## klockmannite CuSe (space group P6$_{3}$/mmc), P = 2.5 GPa
DFT-PBEsol results
a-axis length: 3.926 Å
unit-cell edge length c: 16.97 Å
crystal density: 6.269 g cm⁻³
average nearest-neighbor distance ⟨d$_{NN}$⟩: 2.325 Å
distance from copper to the closest atom in its first coordination shell: 2.267 Å
first-shell Cu bond distance (max.): 2.412 Å
expt.: CuSe (covellite type (B18), P63/mmc) at ambient pressure: a = 3.94, c = 17.25 Å; CuSe (klockmannite, P63/mmc) at ambient pressure: density = 5.99 g/cm³ (natural mineral)

## ordered In$_{0.5}$Ga$_{0.5}$Se, two-dimensional structure
HSE06@PBE results
computed E$_{gap}$: 2.44 eV

## monoclinic Ni$_{3}$In$_{2}$Bi$_{2}$ (space group C2/m), ε$_{biax}$ = -2.4% in the (010) plane
MACE-MPA-0 (machine-learned potential) results
total energy per atom referenced to zero strain: 6.358 meV/atom
average of the two in-plane principal stresses (tension taken as positive): -2.277 GPa

## hexagonal ZrMoN$_{2}$ (space group P$\bar{6}$m2)
MACE-MPA-0 (machine-learned potential) results
remark: without LO-TO splitting
top zone-centre optical mode: 443 cm⁻¹

## orthorhombic Ti$_{3}$HfCN$_{3}$ (space group Amm2), ε$_{biax}$ = +1.5% in the (100) plane
DFT-PBE results
a-axis length: 3.060 Å
b-axis lattice constant: 8.830 Å
unit-cell edge length c: 6.257 Å
crystal density: 7.388 g cm⁻³
average nearest-neighbor distance ⟨d$_{NN}$⟩: 2.164 Å
distance from nitrogen to the closest atom in its first coordination shell: 2.163 Å

## hexagonal ordered Hf$_{0.5}$Zr$_{0.5}$ (space group P$\bar{6}$m2), ε$_{biax}$ = -1% in the (0001) plane
DFT-PBEsol results
a-axis length: 3.137 Å
unit-cell edge length c: 5.103 Å
crystal density: 10.30 g cm⁻³
average nearest-neighbor distance ⟨d$_{NN}$⟩: 3.129 Å
distance from zirconium to the closest atom in its first coordination shell: 3.129 Å
first-shell Zr bond distance (max.): 3.137 Å

## cubic Ag$_{2}$O (space group Pn$\bar{3}$m)
DFT-PBEsol results
remark: without LO-TO splitting
top zone-centre optical mode: 566 cm⁻¹
expt.: highest zone-centre phonon = 540 cm⁻¹ (powder, 300 K, far-infrared absorption)

## monoclinic ordered Si$_{0.375}$Ge$_{0.625}$ (space group Cm)
DFT (r2SCAN) results
distance from silicon to the closest atom in its first coordination shell: 2.381 Å
first-shell Si bond distance (max.): 2.423 Å

## orthorhombic ordered Ta$_{1.5}$Nb$_{1.5}$Sn (space group Pmm2)
MACE-MPA-0 (machine-learned potential) results
lowest Γ-point phonon frequency excluding acoustic modes (imaginary reported as negative): 61.62 cm⁻¹

## trigonal ordered In$_{0.5}$Ga$_{0.5}$As (space group P3m1), ε$_{biax}$ = -1% in the (0001) plane
DFT-PBEsol results
total energy per atom referenced to zero strain: 2.124 meV/atom
average of the two in-plane principal stresses (tension taken as positive): -1.336 GPa

## orthorhombic TaSiCSn (space group Pmm2)
DFT (r2SCAN) results
crystal density: 8.357 g cm⁻³
average nearest-neighbor distance ⟨d$_{NN}$⟩: 2.135 Å
a-axis length: 2.984 Å
b-axis lattice constant: 3.102 Å
unit-cell edge length c: 7.293 Å
avg. NN distance at the Ta site (2 neighbors): 2.699 Å

## tetragonal ordered ZnS$_{0.8}$Se$_{0.2}$ (space group I$\bar{4}$m2)
PET-OMat-S (machine-learned potential) results
cell volume per atom: 20.9 Å^3/atom